Simulation summary

[r²SCAN] Ge₂HfO₈Ti (space group I4̄, tetragonal), -1.6% biaxial strain in the (001) plane: unit-cell parameter a = 4.702 angstrom, lattice parameter c = 10.54 angstrom, density ρ = 7.120 g/cm³, average distance from each atom to its closest neighbor = 1.808 angstrom, shortest Hf–X distance (X in the first shell) = 2.060 angstrom, first-shell Hf bond distance (max.) = 2.271 angstrom
[r2SCAN+D3(BJ)] Cl₄ORbV (space group C2, monoclinic): volume = 24.1 A^3/atom
[r²SCAN] P₄W₅ (space group I4/m, tetragonal): unit-cell parameter a = 9.372 angstrom, lattice parameter c = 3.214 angstrom, density ρ = 12.27 g/cm³, average distance from each atom to its closest neighbor = 2.427 angstrom
[r2SCAN+D3(BJ)] Al₂MgO₆Sn (space group P3̄m1, trigonal): volume = 11.0 A^3/atom
[MS0] Al₂Co₃ (space group R3̄m, rhombohedral), +1.6% uniaxial strain along [0001]: net magnetic moment μ = 0.60 Bohr magnetons per atom
[DD-r2SCANH] C₄H₁₂Al₂B₁₂Cl₁₂ (space group P2₁/c, monoclinic), at 2 GPa: calculated lowest direct bandgap = 5.794 eV
[PET-MAD-S 1.6 (machine-learned potential)] Ag₈TaZr (space group C2/m, monoclinic): frequency of the lowest Γ-point optical mode (negative values denote imaginary frequencies) = 55.05 cm^-1
[r2SCAN+D3(BJ)] C₂₀H₁₈ (space group C2, monoclinic), at 3 GPa (remark: without LO-TO splitting): highest-frequency Γ mode without LO–TO splitting = 3217 cm^-1
[r²SCAN] In₂MoNi₁₂V (space group I4/mmm, tetragonal): heat of formation = -0.11 eV/atom
[GGA-PBEsol] NOTa (space group C2/m, monoclinic): volume = 13.4 A^3/atom [lab value: volume = 13.51 Å³/atom (diffraction)]
[MACE-MPA-0 (machine-learned potential)] O₆TaTiV₂ (space group R3, rhombohedral): frequency of the lowest Γ-point optical mode (negative values denote imaginary frequencies) = 132.1 cm^-1
[GGA-PBEsol] FeOPdTe (space group Pmmn, orthorhombic), spins 90° spiral: average distance from each atom to its closest neighbor = 2.328 angstrom
[GGA-PBEsol] CSi₇ (space group P4̄m2, tetragonal), +3% uniaxial strain along [110]: DOS near EF (about ±0.2 eV) = 0.058 states/eV per atom, E_strained − E_unstrained = 6.674 meV atom⁻¹, σ (uniaxial, tension positive) = 4.226 GPa
[HSE12] AgScSe₂ (space group P3̄m1, trigonal), +2.25% biaxial strain in the (10-10) plane: calculated VBM–CBM gap = 1.72 eV
[SevenNet-l3i5 (machine-learned potential)] In2FeCo9N3 (space group P-3m1): heat of formation = -0.04 eV/atom
[r²SCAN] CuP₄Pd₃Sr₂ (space group P4̄m2, tetragonal), -3% biaxial strain in the (001) plane: volume = 17.5 A^3/atom
[GGA-PBEsol] Ba5Hf4O13 (space group I4/mmm): volume = 14.9 A^3/atom
[HISS] CoGdPb₅ (space group P4/mmm, tetragonal), +1% biaxial strain in the (001) plane: DOS near EF (about ±0.2 eV) = 0.403 states/eV per atom, spin polarization near the Fermi level = 3.38 %, largest local magnetic moment (spin contribution) = 7.198 μB
[r²SCAN] Al₄In₂PSb₅ (space group P3m1, trigonal), on the lattice of In2Ga4PSb5: median energy of optical excitations = 3.796 eV
[HSE] Pd₂Si₂TiZr (space group P4̄m2, tetragonal): single-crystal elastic constant C33 = 214.4 GPa, single-crystal elastic constant C44 = 84.16 GPa, ν (Hill average) = 0.318, longitudinal sound speed in the polycrystalline material = 6.146 km s⁻¹, polycrystalline shear wave velocity = 3.173 km s⁻¹, Debye temperature from elastic constants = 407.5 K
[GGA-PBEsol] C₃MoTaTi (space group P3m1, trigonal): volume = 10.3 A^3/atom
[r2SCAN+rVV10] Br₆CdPb₂ (space group P3̄1m, trigonal): electron effective mass m* = 0.50 mₑ
[GGA-PBEsol] Cd₃Pt₃Sc₂Zr (space group Amm2, orthorhombic): heat of formation = -0.72 eV/atom
[AM05] Y2PdAu3Ga4 (space group P-4m2), on the lattice of Y2PdCu3Ga4: DOS near EF (about ±0.2 eV) = 0.439 states/eV per atom
[PET-OMat-S (machine-learned potential)] CuMnTi₄ (space group P4/mmm, tetragonal): frequency of the lowest Γ-point optical mode (negative values denote imaginary frequencies) = 85.15 cm^-1
[SevenNet-0+D3(BJ) (machine-learned potential)] ZrP2O6F2 (space group P-3m1): heat of formation = -2.75 eV/atom
[r2SCAN+D3(BJ)] NbF4 (space group I4/mmm), +2% biaxial strain in the (001) plane: volume = 13.6 A^3/atom
[PET-OMat-S (machine-learned potential)] Lu₂STe (space group R3m, rhombohedral): Debye temperature from elastic constants = 256.5 K
[GLLB-SC] chalcopyrite BCuSe₂, +1% biaxial strain in the (100) plane: calculated lowest direct bandgap = 2.796 eV
[MGGAC] GaInN₅Sc₃ (space group Imm2, orthorhombic), -3% biaxial strain in the (001) plane: calculated lowest direct bandgap = 1.519 eV
[SevenNet-l3i5+D3(BJ) (machine-learned potential)] HfSn3SSe7 (space group P3m1): bulk modulus B0 = 31 GPa
[SOGGA11] Co₃FeV₂ (space group C2, monoclinic): DOS near EF (about ±0.2 eV) = 1.401 states/eV per atom, spin polarization near the Fermi level = -29.21 %, largest local magnetic moment (spin contribution) = 1.924 μB